DFT results

Compound  Symmetry  System  expt.  Functional  Remark  Result
scandium- and tantalum-doped TiO2 anatase (2 Sc and 2 Ta in place of titanium in 8 formula units)  -  most stable configuration found, cell and ions fully relaxed, P-1 symmetry, ideal anatase axes (a ≤ b)  -  DFT-LDA  not checked against measurements  cell length a 3.811 Å; b 3.817 Å; unit cell parameter c 9.820 Å; unit-cell volume per formula unit (V/Z) 35.72 Å^3; maximum deviation of the cell angles from 90° 0.2 deg
La,Y-codoped polar orthorhombic (Pca2_1) ZrO2 with La on 3.12% and Y on 3.12% of the cation sites and compensating vacancies on 1.56% of the O sites  -  fully relaxed, single Zr30LaYO63 SQS  -  DFT-LDA  not checked against measurements  a-axis lattice parameter 5.228 Å; lattice parameter b 5.032 Å; c lattice parameter 5.063 Å
layered hexagonal phase of Al0.67Sc0.33N with a gallium cation fraction of 16.7%, constrained to stay flat  -  εxx = εyy = +1% referred to the wurtzite phase's (0001) plane, one SQS realization, Al24Sc16Ga8N48  -  DFT (PBEsol)  not checked against measurements  a-axis lattice parameter 3.306 Å; c lattice parameter 4.503 Å
(Zn, Hf)-codoped w-GaN with Zn on 4.17% and Hf on 4.17% of cation sites  -  fully relaxed, single Ga44Zn2Hf2N48 SQS  -  r2SCAN meta-GGA  not checked against measurements  a-axis lattice parameter 3.204 Å; c lattice parameter 5.199 Å
wurtzite ZnO with 66.7% Mg on the cation sublattice  -  film orientation (0001), 0% biaxial strain, Mg32Zn16O48 simulation cell, one quasi-random structure  -  r2SCAN+rVV10  not checked against measurements  a-axis lattice parameter 3.257 Å; c lattice parameter 5.102 Å
wurtzite-type ZnO substituted with lithium on 8.33% of the cation sites and compensating oxygen vacancies on 4.17% of the oxygen sites  -  fully relaxed, single Zn44Li4O46 SQS  -  DFT (PBEsol)  not checked against measurements  a-axis lattice parameter 3.234 Å; c lattice parameter 5.220 Å
(Li, Si)-codoped w-GaN with Li on 8.33% and Si on 16.7% of cation sites  -  fully relaxed, single Ga36Si8Li4N48 SQS  -  DFT (PBEsol)  not checked against measurements  a-axis lattice parameter 3.142 Å; c lattice parameter 5.117 Å
polar orthorhombic (Pca21) Hf0.5Zr0.5O2 with Al on 3.12% of the cation sites and Ta on 3.12% of the cation sites  -  stress-free, one quasi-random Hf15Zr15AlTaO64 cell  -  HSE06 hybrid DFT  not checked against measurements  a-axis lattice parameter 5.258 Å; lattice parameter b 5.027 Å; c lattice parameter 5.060 Å
polar orthorhombic (Pca21) Hf0.75Zr0.25O2  -  stress-free, one quasi-random Hf24Zr8O64 cell  -  DFT-LDA  -  a-axis lattice parameter 5.190 Å; lattice parameter b 4.987 Å; c lattice parameter 5.006 Å
perovskite-type SrTiO3  -  (110) epilayer with 0% biaxial strain, sp. gr. R3c, pseudocubic a ≤ b  -  DFT (PBEsol)  not checked against measurements; its symmetry isn't settled  cell length a 3.892 Å; b 3.892 Å; unit cell parameter c 3.893 Å; unit-cell volume per formula unit (V/Z) 58.96 Å^3; average bond angle at the anions bridging octahedra 170.4 deg; maximum deviation of the cell angles from 90° 0.1 deg
wurtzite Al0.75Sc0.25N with 8.33% B on the cation sublattice  -  film orientation (0001), +3% biaxial strain, Al32Sc12B4N48 simulation cell, one quasi-random structure  -  DFT-LDA  not checked against measurements  a-axis lattice parameter 3.282 Å; c lattice parameter 4.713 Å
rs-GaN doped with 12.5 cat.% Mg and compensated by V_N on 4.17% of the N sites  -  fully relaxed, single Ga42Mg6N46 SQS  -  r2SCAN meta-GGA  not checked against measurements  a-axis lattice parameter 4.249 Å
wurtzite GaN with Mg on 16.7% of the cation sites and Si on 16.7% of the cation sites  -  (0001) film at -2% biaxial strain, one quasi-random Ga32Mg8Si8N48 cell  -  DFT (PBEsol)  not checked against measurements  a-axis lattice parameter 3.108 Å; c lattice parameter 5.194 Å
wurtzite Al0.83Sc0.17N with 8.33% Lu on the cation sublattice  -  fully relaxed, single Al36Sc8Lu4N48 SQS  -  DFT (PBEsol)  not checked against measurements  a-axis lattice parameter 3.242 Å; c lattice parameter 5.014 Å
wz-AlN with La on 16.7% of all cation sites, ordered into alternate cation layers along c  -  relaxed lattice, Al40La8N48 simulation cell  -  DFT-LDA  not checked against measurements  a-axis lattice parameter 3.221 Å; c lattice parameter 5.182 Å
wurtzite AlN with 16.7% Y on the cation sublattice  -  film orientation (0001), -2% biaxial strain, Al40Y8N48 simulation cell, one quasi-random structure  -  r2SCAN meta-GGA  not checked against measurements  a-axis lattice parameter 3.164 Å; c lattice parameter 5.164 Å
Be-substituted rocksalt MgO (1 Be_Mg per 16-f.u. cell)  -  (001) film, -2% biaxial epitaxial strain, Cm phase, apc ≤ bpc  -  r2SCAN+rVV10  not checked against measurements  cell length a 4.091 Å; b 4.091 Å; unit cell parameter c 4.228 Å; unit-cell volume per formula unit (V/Z) 17.69 Å^3; maximum deviation of the cell angles from 90° 0.2 deg
Ti-doped polar orthorhombic HfO2 (Pca2₁) with Ti on 6.25% of cation sites  -  fully relaxed, single Hf30Ti2O64 SQS  -  DFT-LDA  not checked against measurements  a-axis lattice parameter 5.170 Å; lattice parameter b 4.958 Å; c lattice parameter 4.982 Å
layered hexagonal phase of AlN with an erbium cation fraction of 50%, constrained to stay flat  -  fully relaxed, single Al24Er24N48 SQS  -  DFT-LDA  not checked against measurements  a-axis lattice parameter 3.594 Å; c lattice parameter 4.574 Å
Pd3In  Pm-3m  -  -  DFT (PBEsol)  -  a-axis length 3.9699 Å
rutile TiO2 codoped with 1 La_Ti and 1 Ta_Ti per 16 f.u.  -  lowest-energy configuration found, relaxed to zero stress, space group P1, parent rutile axes with a ≤ b  -  r2SCAN+rVV10  not checked against measurements; the rutile cell is partly reconstructed; the rutile cell can't hold a distortion that may lower it  cell length a 4.634 Å; b 4.647 Å; unit cell parameter c 3.023 Å; unit-cell volume per formula unit (V/Z) 32.54 Å^3; maximum deviation of the cell angles from 90° 1.2 deg
Cu  Fm-3m  -  a = 3.61 Å (fcc, 298 K)  r2SCAN meta-GGA  -  a-axis length 3.573 Å
CrB4  Immm  axes a < b < c  a = 2.872, b = 4.748, c = 5.486 Å (293 K, diffraction, on the paper's own axes)  r2SCAN meta-GGA  the lattice has imaginary phonons at 295 K in one or more functionals  a-axis length 2.849 Å; b 4.731 Å; unit-cell parameter c 5.460 Å
(Mg, Zr)-codoped w-GaN with Mg on 8.33% and Zr on 8.33% of cation sites  -  film orientation (0001), +2% biaxial strain, Ga40Mg4Zr4N48 simulation cell, one quasi-random structure  -  r2SCAN meta-GGA  not checked against measurements  a-axis lattice parameter 3.304 Å; c lattice parameter 5.137 Å
wurtzite-type Al0.67Sc0.33N substituted with beryllium on 6.25% of the cation sites and compensating nitrogen vacancies on 2.08% of the nitrogen sites  -  fully relaxed, single Al29Sc16Be3N47 SQS  -  HSE06 hybrid DFT  not checked against measurements  a-axis lattice parameter 3.256 Å; c lattice parameter 4.980 Å
(Mg, Hf)-codoped w-Al0.67Sc0.33N with Mg on 4.17% and Hf on 4.17% of cation sites  -  fully relaxed, single Al28Sc16Hf2Mg2N48 SQS  -  r2SCAN+rVV10  not checked against measurements  a-axis lattice parameter 3.298 Å; c lattice parameter 4.994 Å
Be-doped AlN in the planar-constrained layered hexagonal phase (12.5% cation substitution, compensating vacancies at 4.17% of N sites)  -  fully relaxed, single Al42Be6N46 SQS  -  r2SCAN+rVV10  not checked against measurements  a-axis lattice parameter 3.273 Å; c lattice parameter 4.110 Å
Y-doped polar orthorhombic HfO2 (Pca2₁) with Y on 6.25% of cation sites and charge-compensating vacancies on 1.56% of O sites  -  fully relaxed, single Hf30Y2O63 SQS  -  r2SCAN+rVV10  -  a-axis lattice parameter 5.245 Å; lattice parameter b 5.034 Å; c lattice parameter 5.073 Å
Si-doped polar orthorhombic HfO2 (Pca2₁) with Si on 3.12% of cation sites  -  fully relaxed, single Hf31SiO64 SQS  -  HSE06 hybrid DFT  not checked against measurements  a-axis lattice parameter 5.266 Å; lattice parameter b 5.019 Å; c lattice parameter 5.049 Å
In-doped rocksalt Al0.83Sc0.17N with 8.33% of the cation sites substituted  -  fully relaxed, single Al36Sc8In4N48 SQS  -  DFT (PBEsol)  not checked against measurements  a-axis lattice parameter 4.190 Å
Al-doped polar orthorhombic HfO2 (Pca2₁) with Al on 12.5% of cation sites and charge-compensating vacancies on 3.12% of O sites  -  film orientation (111), -2% biaxial strain, Hf28Al4O62 simulation cell, one quasi-random structure  -  DFT (PBEsol)  not checked against measurements; a more distorted form of the stress-free polar phase is lower  a-axis lattice parameter 5.190 Å; lattice parameter b 4.939 Å; c lattice parameter 4.985 Å
wurtzite-structure GaN with 18.8% cation-site occupancy by hafnium and 6.25% charge-compensating metal-site vacancies  -  fully relaxed, single Ga36Hf9N48 SQS  -  HSE06 hybrid DFT  not checked against measurements  a-axis lattice parameter 3.273 Å; c lattice parameter 5.167 Å